{"formula": "Cu3Y2", "sg": "Cmcm", "xc": "DFT (r2SCAN)", "density [g/cm^3]": 6.24, "cohesive energy [eV per atom]": 4.21, "total DOS at the Fermi energy [per eV per atom]": 0.602}
{"formula": "AlIn2O4", "sg": "C2/m", "xc": "DFT (r2SCAN)", "density [g/cm^3]": 4.89, "ΔE vs. competing phases [meV atom⁻¹]": 91, "cohesive energy [eV per atom]": 5.02}
{"formula": "ZrCaSrTe4", "sg": "P2/m", "xc": "DFT (r2SCAN)", "density [g/cm^3]": 4.65, "ΔE vs. competing phases [meV atom⁻¹]": 60, "cohesive energy [eV per atom]": 4.19}
{"formula": "MgCN2", "sg": "R-3m", "xc": "G₀W₀@r²SCAN", "minimum over k of Ec(k) − Ev(k) in r2SCAN-based G0W0 [eV]": 7.17, "difference between the direct and fundamental band gaps (G0W0 from r2SCAN) [eV]": 0.41}
{"formula": "MoY3N5", "sg": "I4/mcm", "xc": "DFT (r2SCAN)", "V/N [Å³ per atom]": 13.5}
{"formula": "Ga3Pd4Sc", "sg": "R3", "xc": "the RPA on formation and cohesion (on r²SCAN's orbitals)", "random-phase-approximation (RPA) formation energy [eV per atom]": -0.82, "atomisation energy per atom within the random phase approximation (RPA) [eV per atom]": 4.12}
{"formula": "AlCdCuBaSe4", "sg": "I-4", "xc": "r²SCAN+rVV10", "calculated direct band gap [eV]": 0.83}
{"formula": "LiAlH4", "sg": "Pban", "xc": "DFT (r2SCAN)", "weight fraction released as H2 in the first step [%]": 5.31}
{"formula": "Ta3C", "sg": "C2/m", "case": "no spin", "xc": "DFT (r2SCAN)", "V/N [Å³ per atom]": 15.0}
{"formula": "Zr2VBi", "sg": "I4/mcm", "case": "u: 3.9, double counting: fixed, bands: pbesol, kelvin: 600", "xc": "PBEsol+DMFT at 600 K with U = 3.9 eV and a fixed double counting, paramagnetic", "gap in the paramagnetic DMFT spectral function [eV]": 0.0, "DMFT long-time local moment along one axis in the paramagnetic state, maximum over sites [Bohr magnetons]": 2.21, "largest DMFT instantaneous local moment m_inst along the spin quantisation axis [Bohr magnetons]": 2.81}
{"formula": "Ru3O8", "sg": "P2_1/c", "xc": "DFT (r2SCAN)", "formation energy per atom [eV per atom]": -0.94}
{"formula": "PdFeSbO5", "sg": "Imma", "xc": "r²SCAN+U+rVV10", "magnetic moment [μB/atom]": 0.00}
{"formula": "Mo3As5", "sg": "Cm", "xc": "r²SCAN+rVV10", "formation energy per atom [eV per atom]": -0.23}
{"formula": "ScHf2O6", "sg": "P-62m", "xc": "DFT (PBEsol)", "density [g/cm^3]": 9.54, "ΔE vs. competing phases [meV atom⁻¹]": 245, "total DOS at the Fermi energy [per eV per atom]": 0.57}
{"formula": "PdNi3Sb3", "sg": "R-3m", "xc": "r²SCAN+rVV10", "density [g/cm^3]": 9.12, "ΔE vs. competing phases [meV atom⁻¹]": 42, "cohesive energy [eV per atom]": 4.19, "total DOS at the Fermi energy [per eV per atom]": 0.55}
{"formula": "Sn(SeO3)2", "sg": "P-3", "xc": "r²SCAN+U+rVV10", "formation energy per atom [eV per atom]": -1.18}
{"formula": "MgSc2Te4", "sg": "C2/m", "xc": "r²SCAN+rVV10", "magnetic moment [μB/atom]": 0.00}
{"formula": "YFe", "sg": "R-3m", "xc": "DFT (r2SCAN)", "density [g/cm^3]": 5.09, "cohesive energy [eV per atom]": 4.25, "total DOS at the Fermi energy [per eV per atom]": 0.964}
{"formula": "V2Nb28Si5", "sg": "C2/m", "case": "ISPIN = 1", "xc": "DFT (r2SCAN)", "density [g/cm^3]": 7.87, "cohesive energy [eV per atom]": 6.30, "total DOS at the Fermi energy [per eV per atom]": 0.976}
{"formula": "TaTc2O9", "sg": "P-3m1", "xc": "DFT (r2SCAN)", "maximum atomic magnetic moment μ_max [Bohr magnetons]": 0.68, "saturation magnetization [T]": 0.00, "magnitude of the spin polarization at the Fermi level [%]": 0.00, "energy advantage of parallel spin alignment over the best alternative arrangement [meV per magnetic atom]": -64}
{"formula": "RuLu2O5", "sg": "Pnma", "xc": "DFT (r2SCAN)", "calculated direct band gap [eV]": 0.74}
{"formula": "Sm4Ba3O9", "sg": "R3", "xc": "the Hubbard-I limit (on PBEsol, with multiplets scaled to measurement)", "f-ion oxidation state (Hubbard-I)": 3, "energy to transfer an electron from the valence band to the f shell (Hubbard-I) [eV]": 4.3}
{"formula": "K2CsSb", "sg": "Fm-3m", "xc": "DFT (r2SCAN)", "K0 [GPa]": 15}
{"formula": "Pd4CoSc3SbTe3", "sg": "R3m", "xc": "DFT (r2SCAN)", "V/N [Å³ per atom]": 21.6}